First-principles data

DFT (r2SCAN) gives a Fe atom occupying a Pt lattice site (12-fold site) in TiPt2CuAl2 (space group #10) (1 in 12) a lattice constant a of 4.665 Å, a lattice constant b of 7.963 Å, a lattice constant c of 5.266 Å, a mean distance from the doped site to its 12 nearest neighbours of 2.818 Å and a change in volume per atom of -0.003 %.
DFT (r2SCAN) gives MgSc3Zn (space group #63) a lattice constant a of 4.739 Å, a lattice constant b of 19.20 Å, a lattice constant c of 4.732 Å, a density of 3.465 g/cm³, a mean distance to the nearest neighbour of 2.963 Å and a shortest distance between two atoms of 2.931 Å.
DFT (r2SCAN) gives a Sb atom occupying a Zn lattice site in Cu2ZnSiSe4 (space group #31) (1 in 4) a lattice constant a of 8.006 Å, a lattice constant b of 6.689 Å, a lattice constant c of 6.488 Å, a mean distance from the doped site to its 4 nearest neighbours of 2.846 Å and a change in volume per atom of 2.773 %.
DFT (r2SCAN) gives Ta3Mo (space group P21/m) a lattice constant a of 5.410 Å, a lattice constant b of 4.617 Å, a lattice constant c of 5.647 Å, a density of 15.29 g/cm³, a mean distance to the nearest neighbour of 2.744 Å and a β of the conventional cell of 100.4 °.
DFT (r2SCAN) predicts that Cs2ZrO3 (space group #63) has a lattice constant a of 11.35 Å, a lattice constant b of 7.728 Å and a lattice constant c of 5.953 Å.
DFT-PBEsol predicts that BaMgGa3 (space group #119) has a lattice constant a of 4.503 Å, a lattice constant c of 11.35 Å, a density of 5.352 g/cm³, a mean distance to the nearest neighbour of 2.812 Å and a shortest distance between two atoms of 2.581 Å.
hybrid DFT (HSE06) predicts that monoclinic LaTaO4 has a lattice constant a of 7.691 Å, a lattice constant b of 5.559 Å, a lattice constant c of 7.799 Å and a β of the conventional cell of 101.2 °. Experiment gives it a = 7.63, b = 5.579, c = 7.822 Å (monoclinic P21/c, ceramic, 303 K, powder diffraction, on the paper's own axes).
DFT (r2SCAN) gives ordered ZnSe0.25Te0.75 (space group #25) a lattice constant a of 4.249 Å, a lattice constant b of 8.501 Å and a lattice constant c of 5.988 Å.